Computed values

## Ru-Mn compound RuMn (No. 166), at the lattice parameters of NiMn
PBEsol results
density of states within about 0.2 eV of the Fermi level: 1.173 states/eV per atom
mean Fermi velocity: 4.369 10⁵ m/s

## SiO2 (No. 14), ε_biax = +0.75% in the (100) plane
HSE06 results
computed smallest direct gap: 7.473 eV
experimental value: unstrained SiO2 (P42/mnm): optical gap 8.75 eV (single crystal, 290 K, optical absorption threshold)

## Mg-Ti-Ir-Ga compound MgTiIrGa (No. 216)
TM results
remark: doubtful
mean electron mass: 1.02 electron masses

## KCaBiI6 (potassium calcium bismuth iodide) (No. 149), +1.6% biaxial strain parallel to (0001), zero out-of-plane strain
HSE06 results
computed smallest direct gap: 3.692 eV

## La2Rh4CoNiB2 (No. 139)
PBEsol results
remark: without LO-TO splitting
top optical phonon: 629 cm⁻¹

## As5P3 (P3m1), +1% uniaxial strain along [11-20]
HSE06+D3(BJ) results
volume: 21.0 Å³ per atom

## InCuSnS3 (indium copper tin sulfide) (No. 11)
r²SCAN results
remark: doubtful
mean electronic relative permittivity: 11.05
long-wavelength refractive index (mean over directions): 3.324

## Mg5SSe4 (I4/mmm), +0.75% biaxial strain in the (001) plane
GW (G₀W₀@r²SCAN) results
computed smallest direct gap: 3.456 eV